DFT results

- Cr3Si-type Mo3Si: DFT (PBEsol) average volume per atom 14 Å³ per atom [measured: volume 14.61 Å³/atom (diffraction)]